crystal & space group & case & theory & remark & result & experimental value \\
\hline
monoclinic HfTi$_2$PdNi$_3$Sb$_4$ & #6 & - & vdW-DF & doubtful: it includes the strain energy of another functional's geometry & ΔH$_f$ -0.3 eV/atom & - \\
hexagonal GdSH & #187 & - & DFT-r2SCAN & - & minimum optical phonon frequency ω$_{min}$ at the Γ point (imaginary modes negative) 226.7 1/cm & - \\
Cd5Zn2Se2Te5 & R3m & - & DFT-r2SCAN & - & volume 32 Å³ per atom & - \\
Mg3LaHf2 & P4/mmm & - & DFT-r2SCAN & - & ρ 6.569 g/cm³; average nearest-neighbour interatomic distance 3.136 Å; unit-cell edge length a 3.199 Å; lattice parameter c 14.05 Å; ⟨d⟩ from the Hf site to its 13 NNs 3.237 Å & - \\
monoclinic ZrNbS$_4$ & #10 & - & rVV10 & - & ΔH$_f$ -1.4 eV/atom & - \\
cubic SrCo$_3$V$_4$O$_{12}$ & #204 & same cell size and shape as CaCo$_3$V$_4$O$_{12}$ & BEEF-vdW & doubtful & electronic DOS in a window of about ±0.4 eV centered on the Fermi energy 0.850 states/eV per atom; spin polarization near the Fermi level -23.87 % & - \\
tetragonal Mn$_2$SnSe$_4$ & #121 & same cell size and shape as Mn$_2$GeSe$_4$ & MVS & - & net magnetization 0.0 μB/atom & - \\
D019 Fe$_3$Ge & - & - & DFT-PBEsol & - & electronic DOS in a window of about ±0.2 eV centered on the Fermi energy 0.721 states/eV per atom; spin polarization near the Fermi level -27.85 %; maximum atom-resolved spin moment 2.079 Bohr magnetons; MAE (positive for easy axis) -0.010 meV/atom; K$_u$ -0.140 MJ/m³; orbital magnetic moment of the most magnetic element 0.050 Bohr magnetons & ordered moment = 2 μB (hexagonal kagome, Mn3Sn type, for Fe) \\